Calculated properties

Measurements on BaSnO3 (cubic perovskite, Pm-3m) find a smallest direct gap of 3.1 eV (single crystal, optical transmission).
Q: What does evGW0@r²SCAN give for orthorhombic barium tin oxide (Cmcm)?
A: The calculated direct gap E$_g$,dir is 4.008 eV.

Q: What does DFT-PBEsol give for monoclinic Cu$_3$In$_2$O$_6$Y (C2/m)?
A: The effective mass of electrons is 0.62 m₀.

In the lab, MgAgSb (I-4c2) shows a band gap of 0.16 eV (estimate from experiment).
Q: What does MGGAC give for MgAgSb (P63mc)?
A: The calculated E$_{gap}$ is 0.0 eV.

Q: What does DFT-r2SCAN give for TiNbIn2 (P4/mmm)?
A: The ab-plane electron-phonon resistivity at room temperature is 15.09 micro-ohm cm, the 300 K lattice-scattering resistivity along c is 18.48 micro-ohm cm, the e-ph coupling constant is 0.253 and the average distance an electron travels between collisions at room temperature is 10.04 nm.